DFT results

MnAsS<sub>3</sub> (#12) by r2SCAN+rVV10 => exfoliation energy (E<sub>exf</sub>) 17.5 meV/Å^2
(130)-oriented VCr<sub>2</sub>C<sub>2</sub> surface (#63), treated as non-magnetic by r2SCAN+rVV10 => vacuum work function 4.50 eV
Ti<sub>6</sub>C<sub>5</sub> (#12), Mo as a dilute alloying solute by r²SCAN => Mo solution energy E<sub>sol</sub> 0.07 eV, E<sub>sol</sub>(Mo) at the solubility limit 0.07 eV, lattice volume change per dissolved molybdenum atom -0.4 Å3
gahnite (ZnAl<sub>2</sub>O<sub>4</sub>), ion: Cr3+, site: Al by NEVPT2 => Cr³⁺ ⁴T2 band energy 2.39 eV, energy of the ⁴T1(F) ligand-field band of trivalent chromium 3.44 eV
Ti<sub>5</sub>CN<sub>4</sub> (#166) by r²SCAN => incompressibility 290 GPa
half-Heusler NbCoSb (#216) by r2SCAN+rVV10 => incompressibility 173 GPa
(0001)-oriented Ag<sub>3</sub>NSeO<sub>3</sub> surface (#161) by r²SCAN (remark: may be polar) => surface energy σ 0.62 J m-2
Ti<sub>3</sub>Ir<sub>3</sub>Al<sub>2</sub> (#160) by PBEsol => mean atomic volume 14.3 Å³ per atom
Ti3NbAl2C2 (P3m1), (10-11) surface by LDA => surface energy σ 2.58 J m-2
CrSb3C8N8H20F24 (P1) by r2SCAN+rVV10 => theoretical energy gap 0.73 eV
(001)-oriented Li<sub>2</sub>Cd<sub>2</sub>O<sub>3</sub> surface (#12) by r²SCAN => surface energy σ 0.63 J m-2
Zn2P2S6 (C2/m) by HSE06 => theoretical energy gap 3.18 eV [experimental value: band gap 3.3 eV (optical absorption)]
La3Pt2Cu (Pnma) by r2SCAN+rVV10 => surface energy of the most stable facet and termination 0.87 J m-2
Hf3Ir2In3 (P-62m) by r²SCAN => net magnetization 0.00 μB/atom
CsIn<sub>5</sub>S<sub>8</sub> (#12) by HSE06 => theoretical energy gap 2.37 eV
MgHgSi<sub>2</sub>As<sub>4</sub> (#82), cobalt interstitial (Co<sub>i</sub>) by r2SCAN, against HSE06's band edges => donor depth below E<sub>c</sub> 0.66 eV, trap depth of the deepest defect level, relative to the nearest band edge 0.66 eV
Sr<sub>11</sub>CaV<sub>24</sub>O<sub>72</sub> (#6) by HSE06 => theoretical energy gap 4.31 eV
Ni<sub>3</sub>RuSi<sub>2</sub> (#26) by r²SCAN => G-modulus 85 GPa, tensile modulus 228 GPa
perovskite HoVO<sub>3</sub> by r2SCAN+U+rVV10 (remark: 4f moments left out) => net magnetization 0.00 μB/atom
ZrSnO<sub>4</sub> (#13) by DD-RSH-CAM with spin-orbit coupling => theoretical energy gap 6.51 eV
RbAlO<sub>2</sub> (#227) by HSE06 => theoretical direct gap E<sub>g</sub>^dir 5.09 eV
MgAg3Al (P4/mmm) by r²SCAN => heat of formation -0.10 eV/atom
Cu<sub>2</sub>BeSiTe<sub>4</sub> (#121) by derived from HSE06, and from the study of doping limits (r2SCAN, against HSE06's band edges) => energy span from the hole-doping limit to the electron-doping limit 0.37 eV
La<sub>3</sub>YCu<sub>28</sub>O<sub>48</sub> (#202) by r2SCAN+U (remark: the magnetic order is undecided) => net magnetization 0.00 μB/atom
ThSn2 (Cmcm), (131) surface by r²SCAN => surface energy σ 0.98 J m-2
(111)-oriented α-Ge surface by LDA => surface energy σ 1.34 J m-2 [experimental value: surface energy 1.06 J/m² ((111) face)]
pyrochlore Sc<sub>2</sub>Si<sub>2</sub>O<sub>7</sub> (#227) by r2SCAN+rVV10 => mean atomic volume 9.1 Å³ per atom [experimental value: Sc2Si2O7 (C2/m): volume 11.47 Å³/atom (diffraction)]
SrYGa<sub>3</sub>O<sub>7</sub> (#35) by HSE06 => theoretical direct gap E<sub>g</sub>^dir 4.99 eV
Ag2MgSiTe4 (I-42m), chromium incorporated on the silicon sublattice by r2SCAN+rVV10, against HSE06's band edges => donor depth below E<sub>c</sub> 1.31 eV, acceptor ionisation energy (E<sub>A</sub> − E<sub>V</sub>) 0.78 eV, trap depth of the deepest defect level, relative to the nearest band edge 0.65 eV, peak emission energy E<sub>em</sub> of the defect 0.62 eV, classical capture barrier 0.60 eV
(010)-oriented beta-BiTaO<sub>4</sub> surface by r2SCAN+rVV10 => ionization potential (IP) 5.79 eV
(001)-oriented KTiTaO<sub>5</sub> surface (#62) by r²SCAN => ionization potential (IP) 6.12 eV
(31-1)-oriented Zn<sub>2</sub>Ge<sub>2</sub>SbAs<sub>3</sub> surface (#5) by r2SCAN+rVV10 (remark: may be polar) => surface energy σ 0.84 J m-2